Calculated properties

Formula; Symmetry; System; measured; Theory; Volume [Å³/atom]
Sn3PbSe2Te2; I4/mmm, #139; +1.5% biaxial strain parallel to (001); -; optB88-vdW; 32.6
Sr2TiNbO6; P4/mmm, #123; -; -; LDA; 12.1
ZrNb2MoN4; P-3m1, #164; +1% biaxial strain parallel to (11-20); -; PBEsol; 10.9
LiO8; C2/m, #12; +1% biaxial strain parallel to (001); -; PBE+D3(BJ); 10.6
MgZn4O5; R3m, #160; -; -; LDA; 11.4
rutile TiO2; P42/mnm; -1% uniaxial strain along [001]; unstrained TiO2 (P42/mnm): volume = 10.41 Å³/atom (diffraction); PBE; 10.6
MoSiC2; P3m1, #156; -; -; PET-OMat-S (machine-learned potential); 11.6
GaAlP2; R3m; -; -; PBE; 20.9